DFT results

trigonal Li$_2$TeCl$_6$ (P$\bar{3}$1m)
functional: r2SCAN+rVV10
magnetic moment: 0.00 μ_B/atom

orthorhombic GeB$_2$O$_5$ (C222$_1$)
functional: r2SCAN
theoretical density: 2.71 g/cm3
cohesive energy: 6.04 eV/atom

tetragonal germanium dioxide (GeO$_2$) (I4$_1$/amd)
functional: r2SCAN
hole effective mass in the heaviest direction: 6.723 m0
splitting between the top two valence bands at the VBM: 0.03 eV

cubic Ba$_2$LuSbO$_6$ (Fm$\bar{3}$m)
functional: HSE06
magnetic moment: 0.00 μ_B/atom

rhombohedral silver tantalate (AgTaO$_3$) (R$\bar{3}$c)
functional: r2SCAN, of the electrons alone
index of refraction: 2.433
birefringence Δn: 0.007

hexagonal CsHgAs (P6$_3$/mmc)
functional: r2SCAN+rVV10
theoretical density: 6.60 g/cm3
energy relative to the most stable decomposition products: -15 meV/atom
cohesive energy: 1.99 eV/atom
Fermi-level density of states: 0.03 per eV per atom

monoclinic SbAsO$_3$ (Pc)
functional: HSE06+D3, of the electrons alone, at long wavelengths
birefringence Δn: 0.200
index of refraction: 2.025

tetragonal beryllium imide (BeNH) (P4/nmm)
functional: r2SCAN
magnetic moment: 0.00 μ_B/atom

SbF3 (Pmmn)
functional: HSE06+D3
theoretical bandgap: 5.98 eV
experiment: SbF3 (Ama2): optical gap 4.3 eV (UV-vis-NIR absorption edge)

triclinic NaTlB$_2$S$_6$ (P1)
functional: r2SCAN+rVV10
V/N: 20.2 A^3/atom

delafossite LuAgO$_2$ (R$\bar{3}$m), temperature: 300
functional: Boltzmann equation in r2SCAN
r2SCAN direction-averaged lattice thermal conductivity κ$_L$ at 300 K: 12.7 W/mK
r2SCAN BTE phonon thermal conductivity κ$_{ph}$ in the direction of poorest heat conduction at 300 K: 11.93 W/mK
lattice thermal conductivity anisotropy ratio κ$_{max}$/κ$_{min}$ at 300 K (BTE, r2SCAN): 1.20
average frequency-normalised phonon linewidth at 300 K (Boltzmann transport, r2SCAN): 2.3 %
off-diagonal share of the lattice thermal conductivity at 300 K from r2SCAN Boltzmann transport: 1 %

AlCl5Li2 (P21)
functional: r2SCAN
high-frequency dielectric constant: 2.55

trigonal TeSe$_2$O$_6$ (P$\bar{3}$)
functional: r2SCAN+rVV10
formation energy: -0.79 eV/atom

tetragonal BaCdTiSe$_4$ (I$\bar{4}$)
functional: r2SCAN, static, by perturbation theory
static Kurtz–Perry effective NLO coefficient d$_{KP}$: 49.27 pm/V
max. static d$_{eff}$ (all polarizations parallel): 67.31 pm/V

YZnH (P4/nmm)
functional: PBEsol
magnetic moment: 0.00 μ_B/atom

hexagonal Rb$_2$HfBr$_6$ (P6$_3$mc)
functional: r2SCAN+rVV10
formation energy: -1.85 eV/atom

tetragonal RbInTe$_2$ (I4/mcm)
functional: r2SCAN+rVV10
V/N: 36.1 A^3/atom

tetragonal K$_2$CaSiO$_4$ (I$\bar{4}$)
functional: LDA
V/N: 15.6 A^3/atom

orthorhombic Rb$_2$SnBr$_4$ (Cmce)
functional: r2SCAN+rVV10
theoretical bandgap: 1.37 eV

tetragonal Tl$_4$PbTe$_3$ (I4/mcm)
functional: r2SCAN+rVV10
theoretical density: 9.04 g/cm3
energy relative to the most stable decomposition products: -27 meV/atom
cohesive energy: 2.90 eV/atom
experiment: density 9.161 g/cm³ (tetragonal, calculated from measured lattice parameters, X-ray)

tetragonal cadmium germanium nitride (CdGeN$_2$) (I$\bar{4}$2d)
functional: r2SCAN
theoretical density: 6.78 g/cm3
energy relative to the most stable decomposition products: 10 meV/atom
cohesive energy: 3.73 eV/atom

KLiSeO3 (Cc)
functional: r2SCAN
V/N: 17.1 A^3/atom

hexagonal CaHgC$_4$ (P6/mmm)
functional: r2SCAN
V/N: 14.4 A^3/atom

hexagonal actinium chloride (AcCl$_3$) (P6$_3$/m)
functional: r2SCANh
V/N: 29.3 A^3/atom
experiment: volume 28.74 Å³/atom (diffraction)

tetragonal Mg$_4$NiGeH$_4$ (P$\bar{4}$2m)
functional: r2SCAN+rVV10
V/N: 13.1 A^3/atom

RaTaO3 (Pm-3m)
functional: r2SCAN
lowest of the three principal plasma energies: 4.76 eV
solar absorptance α$_s$ (flat surface): 35 %
visible light transmittance of a film 200 nm thick: 34 %

S-phase MgCuAl$_2$, wavelength: 532, thickness: 10
functional: PBEsol, from the optical spectrum
ħω_p (Drude): 6.49 eV

rhombohedral CrMoF$_6$ (R$\bar{3}$)
functional: r2SCAN+U
V/N: 12.9 A^3/atom

orthorhombic AgTaS$_3$ (Cmcm)
functional: r2SCAN, harmonic
mean force constant of Ag (r2SCAN): 63 N/m

LiSrBr3 (Cmcm)
functional: r2SCAN+rVV10
V/N: 26.3 A^3/atom

rhombohedral Na$_2$Ni$_3$S$_4$ (R$\bar{3}$m)
functional: HSE06
theoretical E$_g$^dir: 2.14 eV

orthorhombic Y$_3$Ni$_2$Ru$_4$Sn$_5$ (Immm)
functional: r2SCAN
Fermi velocity: 2.61 10⁵ m/s